Simulation summary

SrCu6 (space group P-31m, trigonal) / r2SCAN / cell volume per atom 17 Å³ per atom
LiFe2OCl5 (space group Cm) / r²SCAN+U+rVV10 / cell volume per atom 19 Å³ per atom
Cs3Au3Bi2 (space group R-3m, rhombohedral) / PBE / cell volume per atom 41 Å³ per atom
TaRu3 (space group Pm-3m, cubic) / r2SCAN / cell volume per atom 15 Å³ per atom
CuScMo2O8 (space group C2/m) / r2SCAN / cell volume per atom 24 Å³ per atom
CeYSc2O6 (space group Pmn21, orthorhombic) / r2SCAN / cell volume per atom 13 Å³ per atom
Rb2LiBr3 (space group Cmcm, orthorhombic) / r²SCAN+rVV10 / cell volume per atom 32 Å³ per atom
UFe2Si2 (space group I4/mmm, tetragonal), treated as non-magnetic / r2SCAN / cell volume per atom 14 Å³ per atom
Rb2PoCl6 (space group P42/m) / r²SCAN+rVV10 / cell volume per atom 36 Å³ per atom
AuTlSb (space group Pnma, orthorhombic) / r2SCAN / cell volume per atom 27 Å³ per atom
NaV2O5 (space group Pmmn, orthorhombic) / r2SCAN / cell volume per atom 12 Å³ per atom [expt.: volume 12.25 Å³/atom (295 K, diffraction)]
PbMnSi2O6 (space group C2, monoclinic) / r²SCAN+U / cell volume per atom 13 Å³ per atom
CaTiF5 (space group C2/c, monoclinic) / r²SCAN+U / cell volume per atom 15 Å³ per atom [expt.: volume 14.94 Å³/atom (293 K, diffraction)]
YSn3 (space group Amm2, orthorhombic) / r2SCAN / cell volume per atom 27 Å³ per atom
Ca6NiCd2 (space group Immm) / r2SCAN / cell volume per atom 31 Å³ per atom
NdRh2Si2 (space group I4/mmm, tetragonal) / r2SCAN / cell volume per atom 17 Å³ per atom [expt.: volume 16.48 Å³/atom (diffraction)]
KInTe2 (space group I-42d) / PBE / cell volume per atom 43 Å³ per atom [expt.: KInTe2 (I4/mcm): volume 33.53 Å³/atom (diffraction)]
Au3IrI6 (space group P312, trigonal) / r²SCAN+D4 / cell volume per atom 33 Å³ per atom
CaNi2Sn2 (space group P21/m, monoclinic) / PBE / cell volume per atom 20 Å³ per atom
disodium metasilicate (Na2SiO3) (space group Cmc21, orthorhombic) / r2SCAN / cell volume per atom 13 Å³ per atom [expt.: volume 12.58 Å³/atom (diffraction)]
K3Cu8Se8 (space group P4/mmm, tetragonal) / r²SCAN+rVV10 / cell volume per atom 22 Å³ per atom
CsMg3CdBi3 (space group Pmm2, orthorhombic) / r²SCAN+rVV10 / cell volume per atom 33 Å³ per atom
potassium hexachlorohafnate(IV) (K2HfCl6) (space group I4/m, tetragonal) / r²SCAN+rVV10 / cell volume per atom 27 Å³ per atom
silver orthovanadate (Ag3VO4) (space group I-42d, tetragonal) / r2SCAN / cell volume per atom 14 Å³ per atom [expt.: Ag3VO4 (C2/c): volume 14.58 Å³/atom (100 K, diffraction)]